HfTiO4 (Cm), +2% uniaxial strain along [010], other dimensions held by DFT (PBE) -> mean nearest-neighbour (NN) spacing 1.920 Å, min. O–1NN distance 1.740 Å, longest center-to-vertex distance in the O coordination polyhedron 2.366 Å
Ge2VSbTe5 (P3m1), +0.8% (0001) biaxial strain by HSE06 hybrid DFT -> net magnetization 0.22 Bohr magnetons per atom
GaAlNP (Pmm2) by RPBE (remark: doubtful) -> near-Fermi-level density of states (DOS, window half-width ≈ 0.2 eV) 0.033 states/eV per atom
RbAgIn2Br8 (P-1), under 2 GPa by DFT (PBEsol) -> V/N 28.3 Å³/atom
wolframite-type ScTaO4 (P2/c), uniaxial strain ε = -0.5% along [100] by DFT (PBE) -> V/N 11.9 Å³/atom
Mg2BeZnTe4 (R3m) by MACE-MPA-0 (machine-learned potential) -> polycrystalline shear modulus in the Voigt-Reuss-Hill approximation 17.66 GPa, modulus of elasticity (Hill average) 46.97 GPa, C11 71.41 GPa, C12 33.25 GPa, C13 28.60 GPa, C33 91.05 GPa
PbO, atomically thin sheet by DFT (PBE) -> frequency of the lowest Γ-point optical mode (negative values denote imaginary frequencies) 78.38 cm⁻¹
Hg2AsBr (R3m), in the unit cell of Hg2AsCl by DFT-LDA -> near-Fermi-level density of states (DOS, window half-width ≈ 0.2 eV) 0.140 states/eV per atom
ordered Si0.5Ge0.5 (Pmma) by Tersoff (force field) -> V/N 21.3 Å³/atom
BiYO2Te (I4mm) by DFT (PBE) -> hole effective mass mh* harmonically averaged over directions 0.368 mₑ
B2 MgAu (Pm-3m) by MACE-MPA-0 (machine-learned potential) -> V/N 18.0 Å³/atom [expt.: volume = 17.48 Å³/atom (diffraction)]
ordered PtS1.4Se0.6 (P3m1), P3m1 ordering, 30% unlike pairs by DFT-LDA -> near-Fermi-level density of states (DOS, window half-width ≈ 0.4 eV) 0.185 states/eV per atom